Simulation summary

## orthorhombic SSe5Sn6 [Amm2, No. 38]
rev-vdW-DF2 results
V/N: 26.4 Å³/atom

## hexagonal CaHgPbSe3 [P-6, No. 174]
HSE06 results
computed minimum vertical band gap: 1.065 eV

## wurtzite GaN, (0001)-plane biaxial strain: -0.75%
Stillinger-Weber (force field) results
total energy per atom referenced to zero strain: 1.657 meV/atom
mean in-plane stress σ∥ (positive = tensile): -3.107 GPa

## tetragonal CdMg2O4Zn [P4/mmm, No. 123]
PBEsol results
Hill shear modulus: 80.24 GPa
E_VRH: 206.3 GPa
c11: 253.1 GPa
c12: 115.5 GPa
c13: 112.4 GPa

## NbMoSe3S [P3m1]
PBEsol results
DOS at the Fermi level: 0.481 states/eV per atom

## monoclinic GeHfNb3Si3 [Pm, No. 6]
PBE results
V/N: 16.2 Å³/atom

## cubic Ni [Fm-3m, No. 225], without spin polarization
rSCAN results
remark: doubtful: it includes the strain energy of another functional's geometry
total energy relative to the FM-initialised calculation: 120.6 meV per Ni atom

## tetragonal Cu4RbS3 [P4/mmm, No. 123], under +1.8% shear between [110] and [001]
PET-OMat-S (machine-learned potential) results
total energy per atom referenced to zero strain: 0.369 meV/atom
shear stress σs: 0.354 GPa

## tetragonal HfMoO8Zr2 [P-4m2, No. 115]
PBE results
harmonic average of the effective mass of holes over crystal directions: 2.054 m_e
max. atomic spin moment ms: 1.713 Bohr magnetons

## Pd3Au2CuSn2 [Pmm2]
rVV10 results
remark: doubtful: it includes the strain energy of another functional's geometry
ΔEf: -0.18 eV per atom

## Sc2AlN3 [Immm], -1.5% biaxial strain in the (001) plane
r2SCANh results
computed energy gap: 1.43 eV

## trigonal SSeZr [P3m1, No. 156]
PBE+D3(BJ) results
ΔEf: -1.51 eV per atom

## D023 Al3Zr, under an applied pressure of 6 GPa
r²SCAN results
lattice parameter a: 3.935 Å
cell parameter along the c axis: 16.92 Å
density: 4.365 g/cc
⟨dNN⟩: 2.784 Å
min. Al–1NN distance: 2.782 Å
longest Al–X distance (X = first-shell neighbor): 2.965 Å
measured: Al3Zr (tetragonal, I4/mmm) at ambient pressure: density 4.1 g/cm³; Al3Zr (Al3Zr type (D0_23), I4/mmm) at ambient pressure: a = 4.01, c = 17.29 Å

## orthorhombic AlCuO2 [Cmc21, No. 36], under an applied pressure of 2.5 GPa
PBEsol results
V/N: 10.5 Å³/atom
measured: AlCuO2 (R-3m) at ambient pressure: volume 10.04 Å³/atom (diffraction)

## Li2MnN2O8 [P4bm]
PBE+U results
V/N: 11.3 Å³/atom

## cubic TiW [Pm-3m, No. 221]
PET-OMat-S (machine-learned potential) results
ΔE (vs. R3 phase): 45.28 meV/atom

## monoclinic F3N3Sb4 [C2/m, No. 12], under an applied pressure of 3 GPa
PET-MAD-S 1.6 (machine-learned potential) results
V/N: 14.8 Å³/atom

## orthorhombic CoFe2Ni2Pt3 [Pmm2, No. 25], (001)-plane biaxial strain: +1%
PBEsol results
computed energy gap: 0.00 eV

## HfSnS4 [C2/c]
PET-OMAD-S (machine-learned potential) results
compression modulus: 38 GPa

## orthorhombic B4MnV [Pmmm, No. 47], (100)-plane biaxial strain: +2.4%
PBE results
V/N: 8.1 Å³/atom

## monoclinic BiMnO4Sr [C2, No. 5]
PBE+U results
max. atomic spin moment ms: 3.920 Bohr magnetons

## tetragonal NiSi2Ti [P4/mmm, No. 123], ε_biax = +3% in the (001) plane, all other strains zero
LDA results
frequency of the lowest Γ-point optical mode (negative values denote imaginary frequencies): 67.38 cm-1

## trigonal NbSTe [P3m1, No. 156], P3m1 ordered phase, 20% dissimilar pairs
PBE+D3(BJ) results
density: 6.468 g/cc
⟨dNN⟩: 2.595 Å
lattice parameter a: 3.448 Å
cell parameter along the c axis: 25.19 Å

## γ-Si3N4 [Fd-3m], +1.5% biaxial strain in the (001) plane
PBEsol results
remark: doubtful
harmonic average of the effective mass of holes over crystal directions: 0.789 m_e

## rhombohedral Ge3Sc2Se6 [R3m, No. 160]
rev-vdW-DF2 results
N(E) within ~0.4 eV of EF: 0.202 states/eV per atom

## cubic LiMgSn [F-43m, No. 216]
PET-OMat-S (machine-learned potential) results
frequency of the lowest Γ-point optical mode (negative values denote imaginary frequencies): 158.4 cm-1

## orthorhombic K2LiSb [Cmcm, No. 63]
PBE+U results
harmonic average of the effective mass of holes over crystal directions: 1.515 m_e
Hill shear modulus: 8.21 GPa
E_VRH: 20.69 GPa
Hill-averaged Poisson ratio: 0.261
polycrystalline longitudinal sound velocity: 3.273 km s⁻¹

## tetragonal Ca2MnO6Ti [P4/mmm, No. 123]
RPBE results
remark: not the ground state; doubtful
N(E) within ~0.2 eV of EF: 0.099 states/eV per atom
DOS spin polarization near EF: 39.56 %

## trigonal CdMnSeTe [P3m1, No. 156], constrained to the CdZnSeTe lattice
PBEsol results
magnetic moment: 1.25 μB per atom

## tetragonal AsGa2Sb [P-4m2, No. 115], under an applied pressure of 3 GPa
PBE results
N(E) within ~0.2 eV of EF: 0.379 states/eV per atom

## tetragonal Pb2S3Sn [I4/mmm, No. 139]
PBE results
lattice parameter a: 4.216 Å
cell parameter along the c axis: 17.88 Å
density: 6.577 g/cc
⟨dNN⟩: 2.942 Å
min. S–1NN distance: 2.921 Å
longest S–X distance (X = first-shell neighbor): 3.054 Å

## tetragonal Ge2Ni4Sr [I4/mcm, No. 140]
PBE results
lattice parameter a: 7.614 Å
cell parameter along the c axis: 7.308 Å